Calculated properties

CdI2-type FeBr2 (P-3m1) by rev-vdW-DF2 => cell volume per atom 24.2 Å³ per atom [measured: volume = 25.63 Å³/atom (293 K, diffraction)]
ZnMgGeSiO6 (#146) by PBE+D3(BJ) => cell volume per atom 9.6 Å³ per atom